First-principles data

Zr6AlGe (space group P4/mbm) by r2SCAN meta-GGA → calculated band gap 0.00 eV
Os$_3$Mn$_2$La$_3$O$_{14}$ (space group C2, No. 5) by r2SCAN+U → calculated band gap 0.44 eV
MoTaO (space group P$\bar{1}$, No. 2) by r2SCAN meta-GGA → calculated band gap 0.00 eV
Ga2O3 (space group I4/m) by r2SCAN meta-GGA → calculated band gap 3.41 eV [measured: Ga2O3 (β, C2/m): band gap = 4.85 eV]
Be$_2$B$_2$O$_5$ (space group C2, No. 5) by HSE06 hybrid DFT → calculated band gap 8.88 eV
Cs3YBi2Se6 (space group C2/m) by HSE06 hybrid DFT → calculated band gap 2.39 eV
Be$_3$Ir (space group Pmmn, No. 59) by DFT (PBEsol) → calculated band gap 0.00 eV
CeVO4 (space group P2/c) by r2SCAN meta-GGA → calculated band gap 0.00 eV [measured: CeVO4 (I41/amd): band gap = 1.8 eV (powder, diffuse reflectance)]
AlFe$_6$VZr$_4$ (space group P$\bar{3}$m1, No. 164) by DFT (PBEsol) → calculated band gap 0.00 eV
CuAgCsF$_6$ (space group C2/c, No. 15) by HSE06 hybrid DFT → calculated band gap 2.53 eV
Y2PtZrO6 (space group C2/m) by HSE06 hybrid DFT → calculated band gap 2.76 eV
Be$_4$Mg$_3$As$_4$Se (space group R$\bar{3}$m, No. 166) by HSE06 hybrid DFT → calculated band gap 1.44 eV
VMnMg$_2$O$_4$ (space group P2/m, No. 10) by r2SCAN meta-GGA → calculated band gap 1.94 eV
BiBO$_3$ (space group R$\bar{3}$c, No. 167) by HSE06 hybrid DFT → calculated band gap 3.72 eV
Al$_5$NiMg (space group Cmcm, No. 63) by r2SCAN meta-GGA → calculated band gap 0.00 eV
GaCd$_2$LiTe$_4$ (space group I$\bar{4}$2m, No. 121) by HSE06 hybrid DFT → calculated band gap 2.08 eV